PBE gives Cu3Au-type MnPt₃ (spins alternating (001) planes) a density of states within about 0.4 eV of the Fermi level of 0.877 states/eV per atom and a largest spin moment on one atom of 3.712 μB. Measurements on MnPt3 (Cu3Au type, Pm-3m) find an ordered moment of 3.6 μB (for Mn, 77 K, atomically ordered). LDA gives orthorhombic ordered Si₀.₅Ge₀.₂₅Sn₀.₂₅ (Pmm2) a lowest optical phonon at the zone centre (negative if imaginary) of 75.49 cm⁻¹. PBE gives tetragonal Zr₂Au (I4/mmm) (remark: without LO-TO splitting) a highest zone-center phonon frequency of 208 cm⁻¹. PBEsol gives orthorhombic HfTa₂C₃ (Immm) (+2.25% biaxial strain in the (001) plane) a longest distance from Ta to its first shell of neighbours of 2.295 Å and a strain normal to the (001) plane of -1.233 %. LDA predicts that tetragonal CdAuSb (P4/nmm) (at 1 GPa) has a lattice constant a of 5.033 Å, a lattice constant c of 5.562 Å, a density of 10.16 g/cm³, a mean distance to the nearest neighbour of 2.783 Å, a shortest distance from Sb to its first shell of neighbours of 2.787 Å and a longest distance from Sb to its first shell of neighbours of 2.973 Å. HSE06@PBE predicts that trigonal ordered In₀.₅Ga₀.₂₅Al₀.₂₅N (P3m1) (+0.5% biaxial strain in the (0001) plane) has a theoretical smallest direct gap of 1.522 eV. r²SCAN predicts that cubic CoFe (Pm3̄m) has a bulk modulus of 198 GPa. As measured, it has a bulk modulus of 188 GPa (300 K). PBE gives trigonal TaSiC₂ (P3m1) (+1% biaxial strain in the (0001) plane) a volume of 12.6 Å³ per atom. HSE06 predicts that rhombohedral MnSbS₃ (R3̄) (-2.4% biaxial strain in the (0001) plane, other dimensions held) has a theoretical band gap of 0.48 eV. LDA predicts that monoclinic Ti₃NiSi₄ (Pm) has a density of states within about 0.2 eV of the Fermi level of 0.492 states/eV per atom. PBEsol gives a sheet of PbO (+1.5% biaxial strain in its plane) an ionization potential of 4.60 eV. rev-vdW-DF2 gives trigonal Ge₂SbGaTe₅ (P3m1) (-3% biaxial strain in the (0001) plane) a volume of 27.5 Å³ per atom. rSCAN gives orthorhombic Ca₂RhO₄ (Cmce) a net magnetic moment of 0.14 μB per atom. TPSS predicts that orthorhombic ordered Ta₁.₅Nb₁.₅Sn (Pmm2) has a density of states within about 0.2 eV of the Fermi level of 1.141 states/eV per atom. PBEsol gives cubic sodium thioantimonate (-2% uniaxial strain along [111]) a lattice constant a of 7.098 Å, a density of 2.964 g/cm³, a mean distance to the nearest neighbour of 2.551 Å, a shortest distance from Na to its first shell of neighbours of 2.878 Å, a longest distance from Na to its first shell of neighbours of 2.933 Å and a mean transverse strain of 0.919 %. As measured, unstrained Na3SbS4 (cubic, I-43m) has a = 7.191 Å. PBEsol gives zeta′-Au₅Sn a lattice constant a of 5.079 Å, a lattice constant c of 14.39 Å, a density of 17.10 g/cm³ and a mean distance to the nearest neighbour of 2.895 Å. Experimentally, it has a = 5.092, c = 14.333 Å (diffraction) and a density of 17.08 g/cm³ (ζ', hcp).